DFT results

When Zn7Se2Te5 [R3m] (-0.8% biaxial strain in the (0001) plane) is calculated with PET-OMat-S (machine-learned potential), the energy relative to the unstrained cell is 1.121 meV/atom and the mean in-plane stress, positive in tension is -0.800 GPa.

When Ca2Cd2O3S [P4/mmm] is calculated with MACE-MPA-0 (machine-learned potential) (remark: without LO-TO splitting), the highest zone-center phonon frequency is 471 cm-1.

When Ag2F5Li3 [Immm] is calculated with GGA-PBEsol, the longest distance from Ag to its first shell of neighbours is 2.608 Å.

When AgAs2CuMn2 [Pm] (-0.75% uniaxial strain along [100]) is calculated with GGA-PBE, the density of states within about 0.4 eV of the Fermi level is 0.463 states/eV per atom, the largest spin moment on one atom is 3.398 μB, the energy relative to the unstrained cell is 0.280 meV/atom and the uniaxial stress, positive in tension is -0.496 GPa.

We ran PET-OMAD-S (machine-learned potential) on Al5Mg2 [C2/m] and found that its shear modulus (Hill average) is 26.98 GPa and its Young's modulus (Hill average) is 70.52 GPa.

When C8GeSi7 [P3m1] is calculated with AM05 (remark: doubtful: it includes the strain energy of another functional's geometry), the formation energy is -0.2 eV/atom.

When Ge3Hf3N8 [R-3m] is calculated with PET-OMAD-S+D3(BJ) (machine-learned potential), the formation energy is -0.9 eV/atom.

When GaAl3O6 [R3] (+4.5% shear strain between [11-20] and [1-100]) is calculated with GGA-PBEsol, the calculated band gap is 4.7 eV. When GaAl3O6 (alloy, R-3c) is measured, the band gap is 7.88 eV (film, XPS energy-loss onset).

When TlGaTe2 [I4/mcm] (-4.5% uniaxial strain along [001]) is calculated with r²SCAN, the volume is 31 Å³/atom. Experiment gives unstrained TlGaTe2 (I4/mcm) a volume of 30.48 Å³/atom (diffraction).

We ran GGA-PBE on Al3As5In2 [C2] and found that its lattice constant a is 13.17 Å, its lattice constant b is 5.905 Å, its lattice constant c is 9.313 Å, its density is 4.433 g/cm³, its mean distance to the nearest neighbour is 2.518 Å and its β of the conventional cell is 134.9 °.

When CoMnOS [Cm] is calculated with GGA-PBE, the mean distance from the Co site to its first shell of neighbours is 1.934 Å.

We ran GGA-PBE on an ultrathin sheet of Cu2S2Se2W (+0.8% biaxial strain in its plane) (remark: doubtful) and found that its ionization energy is 5.6 eV.

We ran LDA on Sc2Ge2Te5 [P-3m1] (-1% biaxial strain in the (0001) plane) and found that its hole mass (harmonic mean over directions) is 0.864 m_e, its energy relative to the unstrained cell is 1.656 meV/atom and its mean in-plane stress, positive in tension is -0.992 GPa.

When Ge2SiSn [Cm] (-3% biaxial strain in the (100) plane, other dimensions held) is calculated with GFN1-xTB (tight binding), the energy relative to the unstrained cell is 24.85 meV/atom and the mean in-plane stress, positive in tension is -5.564 GPa.

When Rb3BrI2 [P4/mmm] (on the lattice of Cs3BrI2) is calculated with LDA (VWN), the calculated band gap is 2.9 eV.

When tetragonal F4PbSn is calculated with rVV10, the volume is 16 Å³/atom.